Formula & Symmetry & Case & Method & Remark & Result & measured \\
\hline
Sn2HfSSe5 & No. 156 & - & GW (G0W0 from PBE) & - & calculated band gap Eg 1.21 eV & - \\
LuNbO4 & I41/a & on the lattice of LuBiO4 & HSE06 & - & calculated lowest direct bandgap 5.494 eV & - \\
CoReSe4 & Cmmm & - & PET-OMAD-S (machine-learned potential) & - & average volume per atom 19.1 Å³/atom & - \\
chalcopyrite copper aluminum telluride & - & +1.6% [100] uniaxial strain, lateral dimensions fixed & PBEsol & - & electron effective mass 0.10 m_0 & - \\
Sc2O3 (scandia) & No. 12 & sheared by +2.4% between the [001] and [010] axes & r2SCAN & - & nearest-neighbor distance averaged over all atoms 2.036 Å; smallest first-neighbour distance of scandium 2.001 Å; longest Sc–X distance (X = first-shell neighbor) 2.372 Å & - \\
La2Ba2O5 & No. 14 & +1.5% biaxial strain in (001), no Poisson relaxation & PET-OMat-S (machine-learned potential) & - & total energy per atom referenced to zero strain 4.024 meV/atom; mean biaxial stress (tension positive) 2.193 GPa & - \\
Co3Fe3Mn & No. 42 & +2.4% [010] uniaxial strain & PBEsol & - & net magnetic moment μ 1.99 μB per atom & - \\
Cr3Au5 & Cmmm & at 2 GPa & HISS & not the ground state & average DOS within approximately ±0.2 eV of the Fermi level 0.245 states/eV per atom; electron spin polarization in an energy window around EF -3.90 %; largest local magnetic moment (spin contribution) 4.180 μB & - \\
Pb2ZnTi & No. 123 & - & WC & - & incompressibility 72 GPa & - \\
TiMnTe4 & C2/m & - & r2SCAN+rVV10 & - & smallest first-neighbour distance of manganese 2.725 Å; longest Mn–X distance (X = first-shell neighbor) 2.747 Å & - \\
CoWAs2 & P63/mmc & on the lattice of CoWP2 & PBEsol & - & average DOS within approximately ±0.2 eV of the Fermi level 0.427 states/eV per atom & - \\
ZnSnH6 & R-3 & - & PET-MAD-S 1.6 (machine-learned potential) & doubtful & ΔEf 0.29 eV atom⁻¹ & - \\
ordered ZnS0.25Se0.75 & No. 25 & - & PBEsol & - & average volume per atom 21.5 Å³/atom & - \\
HfPd4Zn & F-43m & - & vdW-DF-C09 & - & average DOS within approximately ±0.2 eV of the Fermi level 0.564 states/eV per atom & - \\
In9Cu3SrBa2 & No. 42 & - & HSE06 & - & average DOS within approximately ±0.4 eV of the Fermi level 0.360 states/eV per atom & - \\
NaInAsH & P63mc & - & PBEsol & - & lowest zone-center optical phonon frequency (negative if imaginary) 41.70 cm⁻¹ & - \\
C7H9NO2S & No. 1 & - & r2SCAN+rVV10 & doubtful & electron effective mass 1.82 m_0 & - \\
ZnMgSrSi2 & No. 131 & - & PBEsol & - & calculated band gap Eg 0.00 eV & - \\
Sn2Cd2AsSb3 & No. 5 & - & vdW-DF2 & - & average volume per atom 37.8 Å³/atom & - \\
TaHf & No. 221 & -2.25% biaxial strain in (001), no Poisson relaxation & r2SCAN & - & calculated band gap Eg 0.00 eV & - \\
alpha-MnMoO4-type chromium orthovanadate & No. 12 & at a pressure of 4.5 GPa & PBEsol+DMFT & - & largest local d moment surviving at long times in the paramagnet 2.854 μB; largest instantaneous d-shell moment m_inst 3.019 μB & - \\
SnNi5Mg & No. 123 & - & PBEsol & - & ΔEf -0.03 eV atom⁻¹ & - \\
C20H16Br2 & No. 2 & at a pressure of 4.5 GPa & rVV10 & - & mh* (harmonic average over directions) 1.974 m_0 & - \\
B8 magnesium telluride & - & +0.5% [1-100] uniaxial strain & LDA & - & average volume per atom 25.6 Å³/atom & unstrained MgTe (P63mc): volume = 32.42 Å³/atom (diffraction) \\